1. ordered Hf4.5Ti0.5In (P4/mmm), substitutional Ta impurity at the Hf site (TaHf) (site 2 of 4), 1 out of 18: MS-PBEl substitution energy 0.54 eV
2. orthorhombic Mo2C: BEEF-vdW density of states within about 0.4 eV of the Fermi level 0.599 states/eV per atom
3. CoSb2O6 (P-31m), neutral vacancy on the Sb sublattice (VSb), supercell of 27 atoms: B3PW91 (remark: not the ground state) calculated widest gap near the Fermi level 0.944 eV, calculated gap between filled and empty levels 0.000 eV, net spin moment of the cell 10 μB, largest spin moment on one atom 2.641 μB [lab value: undoped CoSb2O6 (P42/mnm): optical gap = 1.82 eV (powder, UV-visible spectroscopy)]
4. Ir2ZrSi, film, in (001) orientation,, thickness ≈ 10 Å, indices referred to the ordered cell, Ru substituted for the outermost Ir: PBEsol density of states within about 0.2 eV of the Fermi level 0.794 states/eV per atom
5. (1 1 0)-oriented CuPt2Co2 surface (Imm2), film thickness 4.3 Å: HSE06 (remark: doubtful: the run may have ended in a false, metastable or unconverged electronic or spin state) net moment 0.97 μB per atom
6. YSiTe3, 2D sheet: TASK ionization potential 6.07 eV
7. (1 0 0)-oriented ordered Hg0.75Zn0.25Te surface (I-42m), film thickness 6.4 Å: r2SCAN mean distance to the nearest neighbour 2.633 Å, distance between the film's outermost nuclei 7.333 Å, shortest distance between two atoms 2.599 Å
8. (1 0 1)-oriented In4Pt surface (P4/nbm), film thickness 8.5 Å: PBEsol surface energy 0.75 J/m²